{"compound": "PtHfS4", "space_group": "#10", "system": "(100)-plane biaxial strain: +1.5%", "method": "HSE06@PBE", "calculated minimum vertical band gap [eV]": 1.889}
{"compound": "baddeleyite (zirconium dioxide)", "measured": "smallest direct gap = 5.3 eV (monoclinic, electron energy loss spectroscopy)", "method": "GGA-PBE", "calculated minimum vertical band gap [eV]": 3.707}
{"compound": "lithium hexafluorostannate", "space_group": "#162", "method": "HSE06", "calculated minimum vertical band gap [eV]": 7.373}
{"compound": "Al2LuLaO6", "space_group": "#155", "system": "(0001)-plane biaxial strain: +3%, cell clamped out of plane", "method": "PBE0@PBE", "calculated minimum vertical band gap [eV]": 7.059}